Computed values

We ran PET-OMat-S (machine-learned potential) on VLiSe₂ in R-3m (at 4 GPa) and found that its volume is 17 Å³/atom.
When GeSiO₄ in C2 (on the lattice of SnSiO4) is calculated with HSE06@PBE, the theoretical band gap is 6.1 eV.
We ran DFT (LDA) on InBP₂ in P3m1 (remark: doubtful: it includes the strain energy of another functional's geometry) and found that its energy of formation is 0.2 eV/atom.
We ran DFT (LDA) on MnHg2Te3 in Cm (+3% shear strain between [010] and [001]) and found that its net moment is 0.0 μB/atom.
When Re2Ag in Cmmm is calculated with TPSS, the density of states within about 0.2 eV of the Fermi level is 0.882 states/eV per atom.
When CrSi₄NbN₆ in P-3m1 is calculated with HSEsol, the largest spin moment on one atom is 4.254 μB.
When silica in Ama2 (+1% biaxial strain in the (100) plane) is calculated with DFT (LDA), the hole mass (harmonic mean over directions) is 3.588 m_e.
We ran DFT-r2SCAN on NbTaP₂ in P3m1 and found that its mean Fermi velocity is 2.021 10⁵ m/s.
When chalcopyrite magnesium silicon arsenide in I-42d is calculated with PET-OMAD-S (machine-learned potential), the shear modulus (Hill average) is 23.32 GPa, the Young's modulus (Hill average) is 61.91 GPa, the elastic constant C11 is 89.62 GPa, the elastic constant C12 is 44.64 GPa, the elastic constant C13 is 52.71 GPa and the elastic constant C33 is 64.35 GPa.
When bismuth oxide in P4₂/mcm is calculated with DFT-PBEsol, the volume is 17 Å³/atom. Measurements on Bi2O3 (P-421c) find a volume of 16.88 Å³/atom (diffraction).
We ran DFT-PBEsol on Co₅Ru in Amm2 (+3% biaxial strain in the (100) plane) and found that its net moment is 1.2 μB/atom.
When Ag₂BaS₂ in P-3m1 is calculated with PET-OMAD-S+D3(BJ) (machine-learned potential), the shear modulus (Hill average) is 18.55 GPa, the Young's modulus (Hill average) is 50.98 GPa, the elastic constant C11 is 104.2 GPa, the elastic constant C12 is 50.88 GPa, the elastic constant C13 is 47.49 GPa and the elastic constant C33 is 106.4 GPa.
When Cd₂SSe in P3m1 (-0.75% uniaxial strain along [0001]) is calculated with DFT-PBE (remark: without LO-TO splitting), the top optical phonon is 249 cm-1.
We ran DFT (LDA) on 1T-platinum diselenide in P-3m1 and found that its volume is 19 Å³/atom. In experiments on it, the volume is 20.18 Å³/atom (diffraction).
When ZnCd₂Cl₆ in P-3m1 (+3% uniaxial strain along [11-20]) is calculated with r2SCAN+D3(BJ), the lattice constant a is 3.717 Å, the lattice constant c is 17.39 Å, the density is 3.932 g/cm³, the mean distance to the nearest neighbour is 2.548 Å, the shortest distance from Cl to its first shell of neighbours is 2.436 Å and the longest distance from Cl to its first shell of neighbours is 2.639 Å.
When lead zirconate in Amm2 is calculated with DFT-r2SCAN, the energy relative to the Pm-3m structure is -47.78 meV/atom.
We ran DFT-PBE on NbTaK₂O₆ in R3m (-4.5% biaxial strain in the (11-20) plane, other dimensions held) and found that its energy relative to the unstrained cell is 67.85 meV/atom and its mean in-plane stress, positive in tension is -21.29 GPa.
We ran DFT-PBEsol on Ti8Al4CN3 in P-3m1 (-2% biaxial strain in the (0001) plane) and found that its density of states within about 0.4 eV of the Fermi level is 0.434 states/eV per atom, its energy relative to the unstrained cell is 11.45 meV/atom and its mean in-plane stress, positive in tension is -7.376 GPa.
We ran PET-OMat-S (machine-learned potential) on Sn₂NiCuAg₄ in P-4m2 (remark: without LO-TO splitting) and found that its top optical phonon is 169 cm-1.
We ran DFT-PBE on MoNbAs₂ in Pmm2 (+2% biaxial strain in the (010) plane) and found that its density of states within about 0.2 eV of the Fermi level is 0.448 states/eV per atom and its mean Fermi velocity is 3.560 10⁵ m/s.
When CrVCaO₄ in Imma is calculated with PET-OMat-S (machine-learned potential), the lowest optical phonon at the zone centre (negative if imaginary) is 93.83 cm⁻¹.
When VNb₄N₅ in R-3m is calculated with PET-OMat-S (machine-learned potential), the energy of formation is -0.9 eV/atom.
We ran SevenNet-l3i5 (machine-learned potential) on In₃GaZn₂O₈ in Cm and found that its lowest optical phonon at the zone centre (negative if imaginary) is 74.16 cm⁻¹.
When alpha-tungsten trioxide in P4/nmm (+2.25% uniaxial strain along [001]) is calculated with r2SCAN+rVV10 (remark: doubtful), the mean electron mass is 0.26 m_e. Measurements on unstrained WO3 (P21/c) find an electron mass of 0.9 m_e (298 K, approximate value).